Simulation summary

Calculations on the (101) surface of Ca5Ga19Si [I4] with r2SCAN yield a surface energy σ of 0.76 J/m2.
Calculations on K19InSn(CN2)11 [P1] with r²SCAN+rVV10 yield a magnetization M of 0.00 Bohr magnetons per atom.
With HSE06, we obtain for LiTaTeO6 [R3] a calculated smallest valence-to-conduction band separation at the same k-point of 4.47 eV and a calculated band gap including spin-orbit coupling of 4.23 eV.
With HSE06, we obtain for Pd2PBr [P-4m2] a formation energy of -0.42 eV per atom.
With HSE06 with spin-orbit coupling, we obtain for LuZr2NiPt2Sn2Bi [C222_1] a calculated energy gap of 0.66 eV.
With r²SCAN+rVV10, we obtain for Zn4In3Ga3As6Te4 [P1] a cell volume per atom of 26.3 Å3/atom.
With the study of doping limits (r²SCAN, against HSE06's band edges), we obtain for MgZn5O6 [C2/m] an n-type doping limit (E_CBM − E_F) of -0.13 eV and a p-type Fermi level limit above E_v of 0.59 eV.
Calculations on Hf4O7(TeO3) [P2_1] with r2SCAN yield a cell volume per atom of 12.3 Å3/atom.
Calculations on RbK2NaMg6Sn2O12 [Cmcm] with HSE06 yield a calculated energy gap of 5.11 eV.
Calculations on Ag6Re2O8TeSe [P21] with r2SCAN yield a formation energy of -0.94 eV per atom.
Calculations on WTeSe [R3m] with r²SCAN+rVV10 yield a modulus of elasticity in shear of 32 GPa and an elastic modulus of 79 GPa.
With HSE06, we obtain for a neutral vacancy on the oxygen sublattice in AlTiGeO4(AsO4) [P3_1] (O-rich chemical potentials) a ΔE_f of 2.92 eV.
Calculations on Na5CuP2 [P6_3/mmc] with r2SCAN yield a magnetization M of 0.00 Bohr magnetons per atom.
Calculations on Mg2Cu3Ga [P4_132] with r2SCAN yield a crystallographic density D_x of 5.89 g/cc, a formation energy ΔE_cp relative to the most competing phases of -59 meV atom⁻¹, an E_coh per atom of 3.22 eV per atom and a D(E_F) of 0.27 per eV per atom.
With r2SCAN, we obtain for the (310) facet of Ti3Os4Ge [Im-3m] a surface energy σ of 3.18 J/m2.
Calculations on Hf(BH4)2F2 [I-4] with r²SCAN+rVV10 yield a magnetization M of 0.00 Bohr magnetons per atom.
With r2SCAN, we obtain for NaLi5Ga7AlSb2Te12 [P1] a modulus of elasticity in shear of 16 GPa.
Calculations on the (11-21) facet of ReAu5Bi3Sb3As6 [P-3] with r2SCAN (remark: perhaps lowered by a distortion) yield a surface energy σ of 0.47 J/m2.
Calculations on MnFeAl4 [P4/mmm] (NM calculation) with r2SCAN yield a modulus of elasticity in shear of 71 GPa and an elastic modulus of 186 GPa.
With HSE06, we obtain for La3Cu3Bi4 [I-43d] a calculated smallest valence-to-conduction band separation at the same k-point of 0.58 eV and a calculated band gap including spin-orbit coupling of 0.25 eV.
With PBEsol, we obtain for MoO3-II [P21/m] a crystallographic density D_x of 4.32 g/cc and a formation energy ΔE_cp relative to the most competing phases of 38 meV atom⁻¹. In the lab, MoO3 (orthorhombic, Pnma) shows a density of 4.69 g/cm³.
With r2SCAN, we obtain for Zn4GaAlAs2Se4 [C2] a cell volume per atom of 22.8 Å3/atom.
With r²SCAN+U, we obtain for BiNiO3 [R3c] a maximum on-site magnetic moment of 1.41 μB, a saturation magnetisation μ_0M_s of 0.20 T, a Fermi-level spin polarization magnitude of 100 % and an energetic preference for ferromagnetism over the lowest-lying alternative ordering of 37 meV per magnetic atom. Measurements on BiNiO3 (P-1) find an ordered moment of 1.76 μB (for Ni, 5 K, neutron powder diffraction).
With r²SCAN+rVV10, we obtain for PdMo13S26 [R3] a formation energy of -0.94 eV per atom.